GeSi3Ta2W2 (Pmm2, #25)
functional: BLYP
remark: doubtful: it relaxed to a cell whose proportions differ from the given one's by over 8%
E_form: 0.07 eV atom⁻¹

AgNi4Zn5 (P4/mmm, #123), [110] axis strained uniaxially by -1.5%
functional: DFT (PBE)
cell length a: 2.721 Å
c: 17.33 Å
ρ_calc: 8.666 g/cc
avg. NN distance rNN: 2.529 Å
distance from silver to the closest atom in its first coordination shell: 2.721 Å
longest Ag–neighbour distance in the first coordination sphere: 2.884 Å

AsPTaV (Imm2, #44)
functional: optB88-vdW
remark: doubtful: it includes the strain energy of another functional's geometry
E_form: -0.61 eV atom⁻¹

H2HfO6W (R-3, #148)
functional: DFT (PBEsol)
ρ_calc: 8.514 g/cc
avg. NN distance rNN: 1.558 Å
cell length a: 4.654 Å
c: 14.36 Å
average distance from the Hf site to its 6 nearest neighbors: 2.082 Å

TiGaSb (Fdd2), +2.4% biaxial strain in the (010) plane
functional: DFT-LDA
density of electronic states g(E) within roughly 0.2 eV on either side of the Fermi level: 0.386 states/eV per atom
strain energy per atom: 11.86 meV atom⁻¹
mean biaxial stress (tension positive): 4.305 GPa

As2Mg4Se (P-6m2, #187)
functional: r2SCAN meta-GGA
E_form: -0.78 eV atom⁻¹

FeCo2Pt2 (I4/mmm), on the lattice of FeCo2Ni2
functional: TPSS
theoretical Eg: 0.00 eV

O6Pb2RuTa (Fm-3m, #225)
functional: SevenNet-l3i5 (machine-learned potential)
V/N: 13.2 Å3/atom

CoNi2B3 (Amm2)
functional: SevenNet-l3i5 (machine-learned potential)
bulk modulus B0: 275 GPa

GaMn6Sn (P-6m2, #187), [0001] axis strained uniaxially by -1.6%
functional: DFT (PBEsol)
density of electronic states g(E) within roughly 0.2 eV on either side of the Fermi level: 1.438 states/eV per atom
degree of spin polarisation around EF: 51.82 %
maximum site-projected spin moment: 1.337 Bohr magnetons
strain energy per atom: 2.649 meV atom⁻¹
uniaxial stress (+ tensile, − compressive): -4.507 GPa

ordered W0.75Mo0.25O3 (Pmm2, #25), (001) in-plane biaxial strain of -3%
functional: DFT (PBEsol)
V/N: 13.6 Å3/atom

EuSiZn (Immm, #71), (100) in-plane biaxial strain of -1.6%
functional: DFT (PBEsol)
longest Eu–neighbour distance in the first coordination sphere: 3.143 Å

AuCd (P6_3/mmc, #194)
functional: r2SCAN meta-GGA
V/N: 22.3 Å3/atom
measured: AuCd (Pm-3m): volume = 18.30 Å³/atom (diffraction)

Al3B5Sb8 (Imm2, #44)
functional: DFT-LDA
V/N: 23.5 Å3/atom

wurtzite AlSb
functional: GW (G0W0@PBE)
theoretical Eg: 1.70 eV
measured: AlSb (phase not stated): band gap = 1.6 eV (indirect, approximate absorption edge, optical absorption)

H2LiN (I-4, #82)
functional: PBE+D3(BJ)
low-frequency dielectric constant: 6.2

Ga3N8Nb3 (Pm, #6), (100) in-plane biaxial strain of -2%
functional: DFT (PBE)
strain energy per atom: 6.369 meV atom⁻¹
mean biaxial stress (tension positive): -3.632 GPa

WSnSi (Cmcm), on the lattice of WGeSi
functional: DFT-LDA
remark: doubtful
density of electronic states g(E) within roughly 0.2 eV on either side of the Fermi level: 0.111 states/eV per atom

B20 RuGe (P213), at 8 GPa
functional: MACE-MPA-0 (machine-learned potential)
V/N: 14.0 Å3/atom

CdI2-type FeI2, -4.5% (0001) biaxial strain, out-of-plane dimension fixed
functional: rev-vdW-DF2
remark: doubtful: the average over energy may be far from the value at the Fermi level itself, and can even change the other way
density of electronic states g(E) within roughly 0.4 eV on either side of the Fermi level: 1.066 states/eV per atom

monoclinic ClKO3, strained +2.25% in shear between [100] and [010]
functional: DFT (PBEsol)
strain energy per atom: 0.420 meV atom⁻¹
shear stress: 0.344 GPa

Ca2NiO6W (Fm-3m, #225)
functional: LDA+U
magnetic moment: 0.20 μB/atom

ordered Co2Ge0.5Si0.5 (P-6m2, #187)
functional: MACE-MPA-0 (machine-learned potential)
E_form: -0.24 eV atom⁻¹

Co3Fe2Ni2 (I4mm, #107), [110] axis strained uniaxially by +1.2%
functional: DFT (PBE)
density of electronic states g(E) within roughly 0.2 eV on either side of the Fermi level: 0.977 states/eV per atom
degree of spin polarisation around EF: -60.56 %
maximum site-projected spin moment: 2.536 Bohr magnetons
strain energy per atom: 0.468 meV atom⁻¹
uniaxial stress (+ tensile, − compressive): 1.065 GPa